Simulation summary

Task: estimate the r²SCAN result for NbTiZrN₃ [Imm2].
Answer: volume 11 Å³/atom

Task: estimate the r²SCAN result for Au substituting for Al in HfAl2 [Fd-3m] (25% Au).
Answer: density of states within about 0.4 eV of the Fermi level 0.584 states/eV per atom

Task: estimate the GGA-PBEsol result for 4H-SiC [P63mc].
Answer: lattice constant a 3.078 Å, lattice constant c 10.07 Å, density 3.223 g/cm³, mean distance to the nearest neighbour 1.884 Å and shortest distance between two atoms other than H 1.883 Å
Experiment gives it a = 3.08 Å (4H, may contain about 1 at% Al, X-ray diffraction) and a density of 3.21 g/cm³ (4H).

Q: What does DFT-LDA give for a neutral Al antisite on the Ti site (site 3 of 3) in Al₂Ti₅C₃ [R-3m] (40-atom cell)?
A: The density of states within about 0.4 eV of the Fermi level is 0.352 states/eV per atom.

Q: What does HSE06@PBE give for a neutral missing O atom (next to 1 Ga) in GaTlZnO₄ [R3m] (28-atom cell)?
A: The calculated widest gap near the Fermi level is 1.436 eV and the calculated gap between filled and empty levels is 1.436 eV.

Task: estimate the PET-OMat-S (machine-learned potential) result for a substitutional S impurity at the Se site in rock-salt PbSe [Fm-3m] (1 in 16).
Answer: substitution energy 0.1 eV

Q: What does HSEsol give for the (101) surface of SrBaH4 [P4/mmm] (10.6 Å film)?
A: The calculated smallest direct gap is 2.374 eV.

Task: estimate the GGA-PBE result for the (100) surface of LuOs2Si2 [I4/mmm] (8.2 Å film) (remark: doubtful: it includes the strain energy of another functional's geometry).
Answer: surface energy 2.5 J/m2

Task: estimate the PET-MAD-S 1.6 (machine-learned potential) result for the (100) facet of SnPdCuAg [Pmn2₁] (9.0 Å film).
Answer: surface energy 1.0 J/m2

Q: What does SCAN give for AgLa₃GeS₇ [P6₃]?
A: The hole mass (harmonic mean over directions) is 1.113 m_e.

Q: What does GGA-PBEsol give for HfZr3O8 [P1]?
A: The volume is 12 Å³/atom.

Q: What does PBE+rVV10L give for NiCoSi₄ [P4/mmm]?
A: The density of states within about 0.2 eV of the Fermi level is 0.185 states/eV per atom.

Q: What does HSE06@PBE give for AlGaInAs₃ [P6₃mc]?
A: The calculated smallest direct gap is 0.829 eV.

Task: estimate the GGA-PBEsol result for MgZnSn2O6 [R3].
Answer: formation energy -2.0 eV/atom

Task: estimate the HSE result for a substitutional As impurity at the S site in a sheet of GeS (1 in 16).
Answer: calculated widest gap near the Fermi level 1.220 eV, calculated gap between filled and empty levels 0.103 eV and largest spin moment on one atom 0.135 μB

Q: What does GGA-PBE give for the (110) facet of zinc-blende BAs (20.4 Å film)?
A: The calculated smallest direct gap is 1.533 eV.
Experimentally, bulk BAs (zinc blende, F-43m) has a smallest direct gap of 4.12 eV (300 K, spectroscopic ellipsometry).

Q: What does vdW-DF-cx give for a neutral missing Zr atom in Mo₂Zr Laves phase (24-atom cell, Mo-rich) (remark: doubtful: it includes the strain energy of another functional's geometry)?
A: The formation energy is 5.5 eV.

Q: What does PET-OMAD-S (machine-learned potential) give for VNbTa₁₀ [C2/m]?
A: The shear modulus (Hill average) is 27.06 GPa, the Young's modulus (Hill average) is 77.15 GPa, the highest zone-centre vibration of the computed cell is 188.3 cm⁻¹, the energy of mixing from Ta5Nb and Ta5V in the P2/m structure is -0.218 meV/atom, the Poisson's ratio (Hill average) is 0.426 and the longitudinal speed of sound in a polycrystal is 3.658 km/s.

Q: What does GGA-PBEsol give for WAl12 [Im-3]?
A: The density of states within about 0.4 eV of the Fermi level is 0.318 states/eV per atom.

Q: What does PET-OMat-S (machine-learned potential) give for Ga₃AuPt₂ [C2] (remark: doubtful: it relaxed to a cell whose proportions differ from the given one's by over 8%)?
A: The highest zone-centre vibration of the computed cell is 194.0 cm⁻¹.

Task: estimate the DFT-LDA result for the (11-20) facet of InScO₃ [R3c] (5.4 Å film).
Answer: calculated smallest direct gap 2.172 eV

Task: estimate the PBE+D3(BJ) result for a substitutional Ge impurity at the In site (next to 1 Ga and 3 S) in ordered In₀.₇₅Ga₀.₂₅Se₀.₅S₀.₅ [P3m1] (16.7% Ge).
Answer: lattice constant a 3.896 Å, lattice constant c 15.99 Å, mean distance from the doped site to its 4 nearest neighbours 2.429 Å and change in volume per atom -0.810 %

Task: estimate the r²SCAN result for orthorhombic RuZrP.
Answer: lattice constant a 6.450 Å, lattice constant b 3.881 Å and lattice constant c 7.317 Å
Experiment gives it a = 6.401, b = 3.868, c = 7.32 Å (on the paper's own axes).

Task: estimate the GGA-PBE result for a substitutional La impurity at the Sr site in ordered Sr₀.₅Ca₀.₅TiO₃ [I-42m] (1 in 4).
Answer: substitution energy -1.1 eV

Q: What does GGA-PBE give for Cu₂Na₂TeO₆ [C2/m]?
A: The calculated widest gap near the Fermi level is 0.838 eV and the calculated gap between filled and empty levels is 0.838 eV.

Task: estimate the GGA-PBE result for CrWNb₂N₂ [P4mm] (remark: without LO-TO splitting).
Answer: highest zone-center phonon frequency 573 cm-1

Q: What does SCAN give for Al₂Ga₃InN₆ [P3m1] (remark: doubtful: it includes the strain energy of another functional's geometry)?
A: The formation energy is -0.8 eV/atom.

Task: estimate the GGA-PBEsol result for the (10-10) facet of PtCo₂Si₆ [P-3m1] (6.6 Å film).
Answer: mean distance to the nearest neighbour 2.279 Å, distance between the film's outermost nuclei 5.384 Å and shortest distance between two atoms 2.230 Å

Task: estimate the MACE-MPA-0 (machine-learned potential) result for the (001) facet of ZnMg₂ [C2/c] (5.0 Å film).
Answer: surface energy 0.6 J/m2

Q: What does GGA-PBE give for a substitutional Br impurity at the Te site in ordered LiGa₀.₅Al₀.₅Te₂ [I-4] (6.25% Br)?
A: The lattice constant a is 6.386 Å, the lattice constant c is 12.11 Å, the mean distance from the doped site to its 4 nearest neighbours is 2.770 Å and the change in volume per atom is 0.605 %.

Task: estimate the GGA-PBEsol result for a sheet of WMoSe4.
Answer: electron affinity 3.7 eV

Q: What does GGA-PBEsol give for a 2D sheet of ordered Sn₀.₅Ge₀.₅O₂?
A: The electron affinity is 5.5 eV.